DFT results

| Crystal | Space group | Method | Result | experimental value |
|---|---|---|---|---|
| MgPt3O6 | Cmmm | r²SCAN | net magnetization 0.00 μB/atom | - |
| Sc<sub>2</sub>S | Pnma | r²SCAN | K<sub>0</sub> 87 GPa | - |
| calcite-type VBO<sub>3</sub> | R-3c | r²SCAN+U+rVV10 | net magnetization 0.40 μB/atom | saturation moment per atom 0.362 μB (single crystal, static magnetisation) |
| beta-TeO<sub>3</sub> | - | r²SCAN with the gap of HSE06, with independent particles | optical constant k of the film at 532 nm 0.00; Re(ñ) of the film at 532 nm 2.16 | - |